lithium niobate (No. 167) | PBEsol | formation enthalpy: -2.3 eV per atom [expt.: LiNbO3 (rhombohedral, R3c): formation enthalpy -1342 kJ/mol (powder, 298 K, oxide melt solution calorimetry with thermochemical cycle)]
GaIn3O6 (Cm) | LAK (remark: doubtful: it includes the strain energy of another functional's geometry) | formation enthalpy: -1.9 eV per atom
SbTaS4 (No. 8) | r2SCAN+rVV10 (remark: doubtful: it includes the strain energy of another functional's geometry) | formation enthalpy: -0.6 eV per atom
ordered Sn0.75Si0.25C (No. 215) | optB86b-vdW | formation enthalpy: 0.5 eV per atom
Fe2Ge2O7 (No. 12) | PBE+U | formation enthalpy: -1.9 eV per atom
ordered Ga0.5Al0.5N (No. 156), P3m1 chemical order, 12% hetero-pairs | PBE | formation enthalpy: -0.9 eV per atom
CrErSb3 (No. 57) | PBE | formation enthalpy: -0.4 eV per atom
Re7V3 (No. 156) | MACE-MPA-0 (machine-learned potential) | formation enthalpy: 0.1 eV per atom
HgZn2O3 (Cm) | PBEsol | formation enthalpy: -1.0 eV per atom
Cd5S3SeTe (No. 44) | PBEsol | formation enthalpy: -0.5 eV per atom
Sn5Ge3O8 (Cm) | r²SCAN (remark: doubtful: it includes the strain energy of another functional's geometry) | formation enthalpy: -1.2 eV per atom
AuCd-type IrMo | TPSS (remark: doubtful: it includes the strain energy of another functional's geometry) | formation enthalpy: -0.3 eV per atom
ordered Zr0.5Ti0.5Se2 (No. 115) | SevenNet-0 (machine-learned potential) | formation enthalpy: -1.0 eV per atom
ordered Sb2Se1.5Te1.5 (No. 2) | r2SCAN+D3(BJ) | formation enthalpy: -0.2 eV per atom
AgSi3 (No. 187) | rSCAN (remark: doubtful: it includes the strain energy of another functional's geometry) | formation enthalpy: 0.6 eV per atom
CrGeSeTe (No. 160) | PBEsol | formation enthalpy: -0.1 eV per atom